According to r2SCAN+rVV10, FeB4 (space group Pnnm) has a volume of 7 Å³/atom. In the lab, FeB4 (Pnnm) shows a volume of 7.28 Å³/atom (diffraction).
According to r2SCAN+rVV10, Sc3SbTe2 (space group R3m) (no spin) has a volume of 25 Å³/atom.
At the r2SCAN level, CoV8 (space group I4/mmm) shows a volume of 13 Å³/atom.
According to HSEsol, HgSrS2 (space group R-3m) has a volume of 33 Å³/atom.
At the r2SCAN level, Cd11Hg12BaO24 (space group C2/m) shows a volume of 17 Å³/atom.
At the r2SCANh level, AlMg28Cu2BiO32 (space group Cmmm) shows a volume of 10 Å³/atom.
According to r2SCAN, RuNi3V4Zr4 (space group Pm) has a volume of 16 Å³/atom.
According to r2SCAN, Sn3Se4 (space group Pbam) has a volume of 31 Å³/atom.
At the r2SCAN level, CoMnP2 (space group Pmc2_1) shows a volume of 12 Å³/atom.
According to r2SCAN, HfZrN (space group Pmn21) has a volume of 16 Å³/atom.
According to r2SCAN, Dy4Se7 (space group Pban) has a volume of 24 Å³/atom.
At the r2SCAN level, Cu2ZnGeSe2S2 (space group Pmn21) shows a volume of 20 Å³/atom.
According to r2SCAN, Ga4ZrC4 (space group P-3m1) has a volume of 12 Å³/atom.
At the r2SCAN level, In4NiMg (space group Cmcm) shows a volume of 21 Å³/atom.
According to r2SCAN+rVV10, In32GeP31 (space group P-43m) has a volume of 26 Å³/atom.
At the HSE06+D3 level, Hg2MgTe3 (space group Cc) shows a volume of 33 Å³/atom.
At the r2SCAN+rVV10 level, TlAsO2 (space group Cc) shows a volume of 18 Å³/atom.
At the r2SCAN+rVV10 level, Dy5CoBi2 (space group Pnma) shows a volume of 27 Å³/atom.
At the r2SCAN level, Ni2NbB2 (space group C2/m) shows a volume of 10 Å³/atom.
According to r2SCAN+rVV10, Al11O15N (space group P1) has a volume of 9 Å³/atom.
According to PBEsol, ScHf6N (space group C2/c) has a volume of 20 Å³/atom.
At the HSE06 level, Pb2SbCl (space group R-3m) shows a volume of 32 Å³/atom.
At the r2SCAN level, WV2O6 (space group P4_2/mnm) shows a volume of 11 Å³/atom. As measured, it has a volume of 10.55 Å³/atom (diffraction).
According to r2SCAN, Y4Pt3 (space group R-3) has a volume of 23 Å³/atom.
At the r2SCAN level, NiCu2O2 (space group C2/c) shows a volume of 12 Å³/atom.
At the r2SCANh level, InCuSiTe4 (space group I-4) shows a volume of 32 Å³/atom.
According to HSE06, CdLaCsS3 (space group Cmcm) has a volume of 32 Å³/atom.
At the r2SCAN level, GaPd4Ge3 (space group Cm) shows a volume of 16 Å³/atom.
According to r2SCAN+U, MnBa2O4 (space group I4/mmm) has a volume of 15 Å³/atom.
At the r2SCAN level, LuThRh8B8 (space group P-4m2) shows a volume of 12 Å³/atom.
At the r2SCAN+rVV10 level, TbGaO3 (space group Pnma) (no spin) shows a volume of 11 Å³/atom.
According to r2SCAN, Heusler Pd2MnSb (space group Fm-3m) has a volume of 17 Å³/atom. When it is measured, the volume is 16.57 Å³/atom (diffraction).